Simulation summary

silicon carbide [No. 65], at a pressure of 6 GPa; r2SCAN+D3(BJ); atomic volume: 13.6 Å³ per atom [expt.: SiC (R3m) at ambient pressure: volume 10.36 Å³/atom (diffraction)]
Sn5PbSi4Ge2 [P1]; r2SCAN meta-GGA; atomic volume: 27.9 Å³ per atom
SnHgCu2STe3 [No. 8], at a pressure of 4.5 GPa; DFT (PBEsol); atomic volume: 25.3 Å³ per atom
BiBa4Te2Br [No. 139]; r2SCAN+D4+SOC; atomic volume: 43.1 Å³ per atom
Pb5SrTe6 [No. 12], at a pressure of 3 GPa; PET-OMat-S (machine-learned potential); atomic volume: 33.6 Å³ per atom
Zr4CN3 [R-3m], at 6 GPa; PET-MAD-S 1.6 (machine-learned potential); atomic volume: 12.1 Å³ per atom
In2AuPd [No. 164], ε_biax = -3% in the (0001) plane; HSE12; atomic volume: 21.0 Å³ per atom
AlGa2PAs2 [No. 119], at a pressure of 2 GPa; GFN1-xTB (tight binding); atomic volume: 22.0 Å³ per atom
K2NiF4-type dicalcium silicate, ε_biax = -1% in the (100) plane; DFT (PBEsol); atomic volume: 10.4 Å³ per atom [expt.: unstrained Ca2SiO4 (P21/c): volume 12.38 Å³/atom (diffraction)]
IrMoV2 [No. 225]; HSE06 hybrid DFT; atomic volume: 13.7 Å³ per atom
CuIrS2 [P21/m]; HSE06 hybrid DFT (remark: doubtful); atomic volume: 18.5 Å³ per atom
Ti3InC2 [P63/mmc]; r2SCAN meta-GGA; atomic volume: 13.4 Å³ per atom
Cu2Hf [No. 191], ε_biax = +2.25% in the (0001) plane; SG4; atomic volume: 14.8 Å³ per atom
BaPdPO6 [P312]; DFT (PBEsol); atomic volume: 13.4 Å³ per atom
platinum ditelluride [No. 164], uniaxial [11-20] strain of +0.5%; DFT-LDA; atomic volume: 24.1 Å³ per atom [expt.: unstrained PtTe2 (P-3m1): volume 24.43 Å³/atom (diffraction)]
PtLaSb [No. 186]; MACE-MPA-0 (machine-learned potential); atomic volume: 26.0 Å³ per atom
SrKP [No. 216]; DFT-LDA; atomic volume: 31.6 Å³ per atom
Sc2MgGeN4 [No. 121]; DFT (PBEsol); atomic volume: 13.1 Å³ per atom
ThCr2Si2-type SrCo2Si2 [I4/mmm], -0.5% biaxial strain in the (001) plane; r2SCAN meta-GGA; atomic volume: 16.5 Å³ per atom
GaAl3N2As2 [P3m1]; r2SCAN meta-GGA; atomic volume: 16.3 Å³ per atom
Al3GaYN5 [No. 44], ε_biax = +0.5% in the (100) plane; DFT (PBEsol); atomic volume: 12.0 Å³ per atom
CH [No. 164]; r2SCAN+rVV10; atomic volume: 6.3 Å³ per atom
Au8CuCo [No. 65]; EAM (force field) (remark: not the ground state); atomic volume: 15.9 Å³ per atom
aluminium phosphate [No. 65]; LAK; atomic volume: 8.1 Å³ per atom [expt.: AlPO4 (P3121): volume 12.89 Å³/atom (diffraction)]